Computed values

[HSEsol] AlB2-type CrB2 in P6/mmm: density of states within about 0.2 eV of the Fermi energy = 0.172 states/eV per atom, DOS spin polarization near EF = 17.36 %, highest spin magnetic moment among all atomic sites = 2.350 μ_B [expt.: ordered moment 0.5 μB (hexagonal C32 (AlB2-type), single crystal, for Cr, neutron scattering)]
[DFT (PBEsol)] Sc8AsP5Se2 in Immm, on the lattice of Sc8AsP5S2: calculated bandgap energy = 0.00 eV